Computed values

Pb5S4Se (I4/m)
functional: PET-OMat-S (machine-learned potential)
average volume per atom: 27.7 A^3/atom

ε-TiO, biaxially strained by -1.5% in the (0001) plane
functional: DFT (PBEsol)
average volume per atom: 9.9 A^3/atom
expt.: unstrained TiO (Fm-3m): volume 9.89 Å³/atom (diffraction)